[HSE06] ZnAl5S8 in I-4m2, neutral Zn-on-S antisite (next to 3 Al and 1 Zn), 28-atom cell: N(E) within ~0.4 eV of EF = 0.145 states/eV per atom
[r2SCAN] N8Sc3Zr5 in R-3m, neutral point defect V_Zr (site 2 of 3), vs. pure elements, 32 atoms/cell: formation energy E_f = 3.72 eV
[SOGGA] Ir3La2Si4Ti in P-4m2, neutral point defect H_i, supercell of 30 atoms: N(E) within ~0.4 eV of EF = 0.624 states/eV per atom
[r2SCAN] CuF6Rh in P-31c: largest atomic spin magnetic moment = 0.999 Bohr magnetons
[PBEsol] Fe3Ni2Pt4 in C2/m, (100) slab, 3.9 Å slab: N(E) within ~0.2 eV of EF = 1.074 states/eV per atom, spin polarization ratio near the Fermi energy = -55.37 %
[rVV10] ClSbSe in P21/m, two-dimensional crystal, 3-layer stack: conduction band minimum below the vacuum level = 5.18 eV
[r2SCAN] Ca5Sb3 in P63/mcm, point defect In_Sb, 1 of 12 replaced: ΔE_sub = 1.86 eV
[r2SCAN] Na2NbO4Tl in I-42m, (100) slab, 14.7 Å slab: conduction band minimum below the vacuum level = 3.33 eV
[r²SCAN+rVV10] AlV3 in Pm-3n, point defect Li_Al, 1 of 8 replaced: N(E) within ~0.4 eV of EF = 1.212 states/eV per atom, spin polarization ratio near the Fermi energy = -8.62 %, total spin moment ms of the cell = 14.19 Bohr magnetons, largest atomic spin magnetic moment = 0.528 Bohr magnetons
[PBE0-1/3] chalcopyrite As2MgSi in I-42d, point defect Mn_Mg, 1 of 10 replaced: theoretical width of the largest electronic gap close to EF = 2.798 eV, theoretical HOMO-LUMO gap = 2.798 eV, total spin moment ms of the cell = 5 Bohr magnetons, largest atomic spin magnetic moment = 4.488 Bohr magnetons [experimental value: undoped As2MgSi (I-42d): band gap 1.83 eV]
[vdW-DF-cx] AlCr4V in F-43m, point defect Fe_Cr, 1 of 16 replaced (remark: doubtful: it includes the strain energy of another functional's geometry): ΔE_sub = -0.27 eV
[PBEsol] Ir4La2SbSn3 in C222: N(E) within ~0.4 eV of EF = 0.513 states/eV per atom